DFT results

Q: What does MACE-MPA-0+D3(BJ) (machine-learned potential) give for SrPbO3 in C2/m, No. 12?
A: The E_form is -1.9 eV per atom.
Experiment gives SrPbO3 (Pnma) a formation enthalpy of -949.4 kJ/mol (powder, 298.15 K, isoperibol solution calorimetry in 6M HCl).

Q: What does hybrid DFT (HSE06) give for MgCdPb2P4 in I-4, No. 82?
A: The E_form is -0.1 eV per atom.

Task: estimate the SOGGA result for ZrRu3C in Pm-3m, No. 221.
Answer: volume 13 Å^3/atom

Q: What does PET-OMat-S (machine-learned potential) give for ZnHg3Se2STe in Pm, No. 6?
A: The volume is 29 Å^3/atom.

Q: What does DFT (r2SCAN) give for Cd4Zn3S6Se in R3m, No. 160 (biaxially strained by +0.5% in the (0001) plane)?
A: The ΔE vs. the undeformed cell is 0.394 meV per atom and the average in-plane stress (tensile positive) is 0.537 GPa.

Task: estimate the HISS result for alpha′-Ag3In in Pm-3m.
Answer: volume 19 Å^3/atom
Experiment gives it a volume of 17.79 Å³/atom (diffraction).

Q: What does PET-OMAD-S (machine-learned potential) give for PdPtAl4 in P4/mmm?
A: The Voigt–Reuss–Hill shear modulus is 45.53 GPa, the modulus of elasticity (Hill average) is 122.0 GPa, the maximum phonon frequency at Γ (simulation cell) is 330.9 cm^-1, the PdAl2–PtAl2 mixing energy (Fm-3m endmembers as reference) is 2.095 meV per atom, the Poisson's ratio from the Hill-averaged bulk and shear moduli is 0.340 and the longitudinal wave speed cL in a polycrystal is 5.316 km s⁻¹.

Task: estimate the v2-sregTM result for NbPd2Al in P4/mmm (at 4 GPa).
Answer: DOS within ~0.2 eV of EF 0.582 states/eV per atom and mean Fermi speed 4.736 10⁵ m/s

Q: What does DFT (PBEsol) give for CsKMg2Sb2 in P4mm, No. 99 (remark: doubtful)?
A: The εs is 13.

Q: What does hybrid DFT (HSE06) give for Hf5Pt3 in P-4m2, No. 115?
A: The E_form is -0.8 eV per atom.

Task: estimate the DFT (LDA) result for CsZnSb in P6_3/mmc, No. 194.
Answer: E_form -0.4 eV per atom

Task: estimate the DFT (PBEsol) result for W2GeSi3 in P4mm.
Answer: compression modulus 221 GPa